{"formula": "orthorhombic perovskite ScAlO3", "xc": "PBEsol", "lattice constant a [Å]": 5.220, "lattice constant b [Å]": 7.209, "lattice constant c [Å]": 4.918, "experiment": "a = 5.231, b = 7.2, c = 4.936 Å (293 K, diffraction, on the paper's own axes)"}
{"formula": "cubic Fe2MnGa", "sg": "Fm-3m, #225", "xc": "BEEF-vdW", "lattice constant a [Å]": 5.825}
{"formula": "cubic Cd2Re2O7", "sg": "Fd-3m, #227", "xc": "PBE0", "lattice constant a [Å]": 10.209, "experiment": "a = 10.226 Å (cubic pyrochlore, 300 K, powder X-ray diffraction)"}
{"formula": "HoIr", "sg": "Pm-3m", "xc": "r2SCAN", "lattice constant a [Å]": 3.390, "experiment": "a = 3.383 Å (diffraction)"}
{"formula": "Tl2BiP2S7", "sg": "C2/c", "xc": "LDA", "lattice constant a [Å]": 22.634, "lattice constant b [Å]": 6.543, "lattice constant c [Å]": 17.798, "cell angle β [degrees]": 120.45}
{"formula": "CsCl-type TmZn", "xc": "PBEsol", "lattice constant a [Å]": 3.459, "experiment": "a = 3.516 Å (CsCl type, 298 K)"}
{"formula": "CdCl2-type NiCl2", "sg": "R-3m", "xc": "rVV10", "lattice constant a [Å]": 3.504, "lattice constant c [Å]": 16.893, "experiment": "a = 3.48 Å"}
{"formula": "monoclinic KClO3", "sg": "P2_1/m, #11", "xc": "LDA", "lattice constant a [Å]": 4.481, "lattice constant b [Å]": 5.433, "lattice constant c [Å]": 6.617, "cell angle β [degrees]": 107.17, "experiment": "a = 4.657, b = 5.591, c = 7.099 Å (single crystal, single-crystal X-ray diffraction, on the paper's own axes)"}
{"formula": "Ni2TiIn", "sg": "Fm-3m", "xc": "HSE06", "lattice constant a [Å]": 6.064, "experiment": "a = 6.099 Å (Cu2MnAl type)"}
{"formula": "monoclinic KInSe2", "sg": "C2/c, #15", "xc": "PBE", "lattice constant a [Å]": 11.676, "lattice constant b [Å]": 11.675, "lattice constant c [Å]": 15.963, "cell angle β [degrees]": 100.59}
{"formula": "Bi2ZnB2O7", "sg": "Pba2", "xc": "BEEF-vdW", "lattice constant a [Å]": 10.993, "lattice constant b [Å]": 11.164, "lattice constant c [Å]": 4.975, "experiment": "a = 10.823, b = 11.016, c = 4.884 Å (293 K, diffraction, on the paper's own axes)"}
{"formula": "kagome-staircase Ni3V2O8", "xc": "HSE06+D3", "remark": "D3 may have made this false", "lattice constant a [Å]": 5.880, "lattice constant b [Å]": 11.310, "lattice constant c [Å]": 8.167, "experiment": "a = 5.932, b = 11.385, c = 8.239 Å (299 K, diffraction, on the paper's own axes)"}